Calculated properties

HgZn4Se4Te (Imm2) was studied in PET-OMAD-S+D3(BJ) (machine-learned potential), where its bulk modulus B equals 62 GPa. Na₃AsSe₄ (No. 217) (fixed Na₃PSe₄ cell) was studied in ωB97X, where its computed band gap equals 6.24 eV. In the lab, Al0.75Ga0.25N (alloy, wurtzite, P63mc) shows a band gap of 5.25 eV (film, 300 K, deep-UV photoluminescence). Within hybrid DFT (HSE06), GaAl₃N₄ (No. 160) (fixed InAl₃N₄ cell) is found to have a computed lowest direct bandgap of 3.730 eV. CuAu-ordered AgInS₂ was studied in BEEF-vdW, where its minimum optical phonon frequency ω_min at the Γ point (imaginary modes negative) equals 33.70 cm⁻¹. LaNi₂Ga (No. 166) (fixed LaNi₂Si cell) was studied in DFT (r2SCAN), where its room-temperature resistivity equals 28.6 μΩ·cm. Within PET-MAD-S 1.6 (machine-learned potential), Rb3YBr6 (R-3) (remark: without LO-TO splitting) is found to have a highest phonon wavenumber at q = 0 (without LO–TO splitting) of 179 cm⁻¹. As measured, unstrained GaN (P63mc) has a band gap of 3.44 eV (direct). hexagonal GaN (+2.4% [1-100] uniaxial strain) was studied in DFT-PBEsol, where its computed lowest direct bandgap equals 1.768 eV. Experiment gives CuInS2 (I-42d) a volume of 21.20 Å³/atom (diffraction). CuInS2 (R3m) was studied in DFT-PBEsol, where its mean atomic volume equals 20.7 Å³ per atom.